DFT results

When Ni7Ge2Si2 [P3m1] is calculated with DFT (LDA), the volume is 11.3 Å^3/atom. We ran DFT-PBEsol on A-gadolinium oxide (+2% biaxial strain in the (0001) plane) and found that its volume is 14.1 Å^3/atom. As measured, unstrained Gd2O3 (Ia-3) has a volume of 15.70 Å³/atom (diffraction). When ordered PtS₀.₅Se₁.₅ [Cm] is calculated with PBE+D3(BJ), the density of electronic states g(E) within roughly 0.2 eV on either side of the Fermi level is 0.200 states/eV per atom. We ran DFT (LDA) on alpha-germanium nitride and found that its hole effective mass (harmonic mean over directions) is 1.389 mₑ. When D0a NbNi₃ is calculated with DFT-PBEsol, the volume is 11.9 Å^3/atom. Experiment gives it a volume of 12.44 Å³/atom (diffraction). When KMgLaTeO₆ [F-43m] is calculated with DFT-PBE, the crystal density is 5.552 g/cm3, the mean nearest-neighbor separation is 2.125 Å, the unit-cell edge length a is 7.987 Å and the ⟨d⟩ from the Te site to its 6 NNs is 1.935 Å. We ran PBEsol+U on TiO₂ (titanium dioxide) [P3₂21] and found that its CBM effective mass is 1.41 mₑ. In the lab, TiO2 (anatase, I41/amd) shows an electron mass of 1 m_e (approximate). We ran DFT-PBEsol on ordered W₀.₅Mo₀.₅O₃ [I4/mmm] (at 7.5 GPa) and found that its volume change is -2.997 %. We ran DFT-PBE on ordered Hf₀.₅Zr₀.₅N [P4mm] (-2% biaxial strain in the (001) plane) and found that its density of electronic states g(E) within roughly 0.4 eV on either side of the Fermi level is 0.286 states/eV per atom. We ran GW (G0W0 from PBE) on ordered Mg₀.₂₅Cd₀.₅Zn₀.₂₅O [Pm] (+5.4% shear strain between [100] and [010]) and found that its calculated direct band gap is 1.291 eV. When rock-salt CsH [Fm-3m] is calculated with DFT-PBEsol, the static ε_r is 9.7. When ordered MgSe₀.₂₅Te₀.₇₅ [P-4m2] (+0.75% biaxial strain in the (100) plane) is calculated with DFT-PBEsol, the calculated energy gap is 2.02 eV. When CrAsBr [P-6m2] (on the lattice of MoAsBr) is calculated with DFT-PBEsol, the calculated energy gap is 0.00 eV. When SrZnOTe [Cmcm] is calculated with HSE06@PBE, the calculated energy gap is 2.24 eV. We ran DFT-PBE on La₂Ru₃Fe₃Si₄ [P2/m] (-1.5% uniaxial strain along [010], other dimensions held) (remark: doubtful) and found that its strain energy per atom is 2.673 meV/atom. When ordered Ge₀.₇₅Si₀.₂₅ [P-6m2] (+2% uniaxial strain along [0001]) is calculated with Tersoff (force field), the volume is 22.2 Å^3/atom.